Computed values

We ran DFT-LDA on V2TaHfC4 [Cmmm, #65] and found that its density of states within about 0.2 eV of the Fermi level is 0.497 states/eV per atom.
We ran r²SCAN-L on Ru2IrSi3 [P4/mmm] and found that its volume is 13 Å³ per atom.
We ran SCAN+rVV10 on NiMg3O4 [Pm-3m, #221] and found that its magnetic moment is 0.0 μB per atom.
When B2 NiAl [Pm-3m] is calculated with PBEsol+SOC, the density of states within about 0.2 eV of the Fermi level is 0.412 states/eV per atom.
We ran HSE06 hybrid DFT on cubic InN (-1.2% uniaxial strain along [111]) and found that its calculated smallest direct gap is 0.463 eV. In experiments on unstrained InN (zincblende, F-43m), the band gap is 0.61 eV (direct).
We ran GGA-PBEsol on Zr3Ti3Sn2P [P-62m] and found that its formation energy is -0.8 eV per atom.
We ran N12 on Sc3SbSe2Te4 [R3m, #160] (remark: doubtful: the gap is so narrow that the bands may be inverted) and found that its electron effective mass is 0.76 electron masses.
We ran r2SCAN meta-GGA on Ga2Pt2Ba [I4/mmm, #139] and found that its resistivity times mean free path, ρλ (along c) is 27.84 10⁻¹⁶ Ω m².
When BiTeS [C2/m] (+2.4% uniaxial strain along [010]) is calculated with GGA-PBEsol, the lowest optical phonon at the zone centre (negative if imaginary) is 28.37 cm⁻¹.
We ran r²SCAN+D3(BJ)-ATM on SrZnWO5 [C2/c] and found that its lowest optical phonon at the zone centre (negative if imaginary) is -130.4 cm⁻¹, its mean electronic relative permittivity is 4.460 and its long-wavelength refractive index (mean over directions) is 2.112.
When Zr4Ge2CN [P-3m1, #164] is calculated with GGA-PBEsol, the lowest optical phonon at the zone centre (negative if imaginary) is 80.73 cm⁻¹, the resistivity from phonons at 300 K (in the basal plane) is 19.85 μΩ cm, the resistivity from phonons at 300 K (along c) is 39.20 μΩ cm, the electron-phonon coupling constant λ is 0.505 and the electrons' mean free path at 300 K is 6.015 nm.
When Ba4N2HI [R-3m, #166] is calculated with optB88-vdW (remark: without LO-TO splitting), the highest zone-center phonon is 707 cm⁻¹.
We ran HLE17 on TaLaBa2O6 [C2/m, #12] (at 10 GPa) and found that its calculated smallest direct gap is 3.948 eV.
When 33R-SiC is calculated with PET-OMat-S (machine-learned potential), the volume is 10 Å³ per atom. As measured, SiC (P3m1) has a volume of 10.35 Å³/atom (diffraction).
We ran HSE06 hybrid DFT on MnHfF6 [P-1] (remark: doubtful) and found that its magnetic moment is 0.0 μB per atom.
We ran GGA-PBEsol on NbSiP [P4/nmm, #129] (+1.5% shear strain between [001] and [110]) (remark: without LO-TO splitting) and found that its highest zone-center phonon is 473 cm⁻¹.
When W2YB6 [P6/mmm, #191] is calculated with optB86b-vdW, the density of states within about 0.2 eV of the Fermi level is 0.435 states/eV per atom.
When NaAgFeBr4 [P2/m] is calculated with PBEsol+DMFT, the largest lasting moment of a d shell in the paramagnet is 3.893 μB and the largest instantaneous moment of a d shell is 3.907 μB.
We ran r2SCAN meta-GGA on CrV4 [R-3m, #166] (+1.5% shear strain between [11-20] and [0001]) and found that its lowest optical phonon at the zone centre (negative if imaginary) is 214.8 cm⁻¹.
We ran PBEsol+D3 on AgTeF6 [Fm-3m, #225] (+2.4% biaxial strain in the (111) plane) and found that its density of states within about 0.2 eV of the Fermi level is 0.172 states/eV per atom.
We ran GGA-PBEsol on Al4Ni2IrPt [Pmm2, #25] and found that its formation energy is -0.8 eV per atom.
We ran SOGGA on PbHgCuLiTe4 [I-4, #82] and found that its calculated band gap is 0.0 eV.
When TaBaN2 [R-3m, #166] is calculated with GGA-PBEsol, the lowest optical phonon at the zone centre (negative if imaginary) is 70.69 cm⁻¹.
When IrAgS2 [R-3m, #166] is calculated with HSE06 hybrid DFT, the density is 8.594 g/cm³, the mean distance to the nearest neighbour is 2.503 Å, the lattice constant a is 3.540 Å, the lattice constant c is 19.45 Å and the mean distance from the Ag site to its 6 nearest neighbours is 2.878 Å.
We ran HSE06 hybrid DFT on ordered Si0.5Ge0.5 [P-6m2, #187] (+3.6% shear strain between [0001] and [11-20]) (remark: without LO-TO splitting) and found that its highest zone-center phonon is 474 cm⁻¹. Experiment gives Si0.5Ge0.5 (diamond-type random alloy, Fd-3m) a highest zone-centre phonon of 490 cm⁻¹ (film, 300 K, Raman scattering).
When La3O2S [P-3m1, #164] (on the lattice of La3N2S) is calculated with r2SCAN meta-GGA, the density of states within about 0.2 eV of the Fermi level is 0.436 states/eV per atom, the Drude plasma energy (mean over directions) is 3.861 eV, the Drude plasma energy (in the basal plane) is 3.455 eV, the Drude plasma energy (along c) is 4.565 eV, the resistivity times mean free path, ρλ (mean over directions) is 18.51 10⁻¹⁶ Ω m² and the resistivity times mean free path, ρλ (in the basal plane) is 21.54 10⁻¹⁶ Ω m².
We ran MACE-MPA-0 (machine-learned potential) on PtCr [P4/mmm, #123] (remark: not the ground state) and found that its lowest optical phonon at the zone centre (negative if imaginary) is 152.2 cm⁻¹.
We ran r2SCAN meta-GGA on CuInSTe [I212121] (remark: without LO-TO splitting) and found that its highest zone-center phonon is 274 cm⁻¹.
When CsSnH [Ama2] (+0.75% shear strain between [010] and [100]) is calculated with DFT-LDA, the energy relative to the unstrained cell is 0.012 meV/atom and the shear stress is 0.019 GPa.
We ran optB88-vdW on ordered PtSe1.75S0.25 [P3m1, #156] (remark: doubtful: it includes the strain energy of another functional's geometry) and found that its energy of mixing from PtS2 and PtSe2 in the P-3m1 structure is 3.900 meV/atom.
When SnMoO4 [P2_13, #198] (-1.5% biaxial strain in the (001) plane) is calculated with r2SCAN meta-GGA, the calculated smallest direct gap is 3.137 eV.
When RbKLi2Se2 [P4mm] is calculated with GGA-PBEsol (remark: without LO-TO splitting), the highest zone-center phonon is 365 cm⁻¹.